trigonal ScGa3Al2N6 (space group P3m1) was studied in PET-OMAD-S (machine-learned potential), where its shear modulus (Hill average) equals 86.14 GPa, its Young's modulus (Hill average) equals 222.3 GPa, its elastic constant C11 equals 309.6 GPa, its elastic constant C12 equals 121.7 GPa, its elastic constant C13 equals 99.77 GPa and its elastic constant C33 equals 328.0 GPa.
tetragonal TiTa2Co9 (space group P4/mmm) was studied in PET-OMat-S (machine-learned potential), where its volume equals 12 Å³ per atom.
alpha-quartz silicon(IV) oxide was studied in DFT-PBEsol, where its theoretical smallest direct gap equals 5.988 eV. As measured, SiO2 (P42/mnm) has an optical gap of 8.75 eV (single crystal, 290 K, optical absorption threshold).
monoclinic Zr2WMoN4 (space group Cm) was studied in PET-OMAD-S (machine-learned potential) (remark: without LO-TO splitting), where its top optical phonon equals 572 cm⁻¹.
hexagonal GeSi4C7 (space group P-6) (+1.5% shear strain between [11-20] and [1-100]) was studied in HSE06@PBE, where its theoretical smallest direct gap equals 0.778 eV.
rhombohedral La2TiFeO6 (space group R-3) (+2% biaxial strain in the (0001) plane, other dimensions held) was studied in DFT-PBE, where its density of states within about 0.2 eV of the Fermi level equals 0.280 states/eV per atom, its spin polarisation near the Fermi level equals -100 % and its largest spin moment on one atom equals 3.398 μB.
orthorhombic PdNiSi2 (space group Pmn21) was studied in DFT-PBEsol, where its longest distance from Si to its first shell of neighbours equals 2.692 Å.
Within DFT-PBE, YCrO3 (space group Pnma) (spins alternating (110) planes) is found to have a volume of 11 Å³ per atom.